Computed values

AuFeFBr3 [P1, No. 1]
functional: HSE06+D3
net magnetization: 0.00 μB per atom

CsAgCdS2 [I-4m2, No. 119]
functional: r2SCAN
average volume per atom: 26.8 Å^3/atom

ScAg2InS4 [P2/m, No. 10]
functional: r2SCAN
average volume per atom: 23.2 Å^3/atom

CuS2O7 [P-1, No. 2], fixed CdS2O7 cell
functional: r2SCAN
net magnetization: 0.10 μB per atom

alpha-GeS
functional: optB88-vdW
hole effective mass (harmonic mean over directions): 1.103 m₀
experiment: hole mass = 2.44 m_e (orthorhombic layered, along c, 77 K, ARPES)

Pb4HgO5 [I4/m, No. 87]
functional: LDA
effective mass of electrons: 0.32 m₀

N [P6_3/mmc, No. 194], +1% (0001) biaxial strain
functional: TASK
remark: doubtful: the differences between the cells may be largely numerical noise or rounding
effective mass of electrons: 2.41 m₀

HfTaS2Te2 [P3m1]
functional: rVV10
C33: 45.86 GPa
C44: 11.96 GPa
Poisson's ratio (Voigt–Reuss–Hill average): 0.247